Calculated properties

Q: What does rev-vdW-DF2 give for NbVBr$_6$ [P$\bar{3}$1m]?
A: The energy of formation is -1.15 eV/atom.

Q: What does MACE-MPA-0 (machine-learned potential) give for Pb2Cd5SeTe6 [R3m]?
A: The energy of formation is -0.36 eV/atom.

Task: estimate the PET-OMat-S+D3(BJ) (machine-learned potential) result for YGa$_6$As$_7$ [R3m].
Answer: energy of formation -0.34 eV/atom

Task: estimate the PBEsol result for Pt2Ti3Si4 [P3m1].
Answer: energy of formation -0.50 eV/atom

Q: What does PET-MAD-S 1.6 (machine-learned potential) give for ordered Ge$_{0.375}$Si$_{0.625}$ [Fmm2]?
A: The energy of formation is 0.00 eV/atom.

Q: What does PBEsol give for NiPdAu$_2$In [P3m1]?
A: The energy of formation is -0.05 eV/atom.

Q: What does MS-PBEl give for Ta$_4$Pd$_3$Au [Pm] (remark: doubtful: it includes the strain energy of another functional's geometry)?
A: The energy of formation is -0.19 eV/atom.

Q: What does LDA give for SnSe$_2$ [R$\bar{3}$m]?
A: The energy of formation is -0.37 eV/atom.
Experimentally, SnSe2 (P-3m1) has a formation enthalpy of -120 kJ/mol (298 K, thermochemical tables).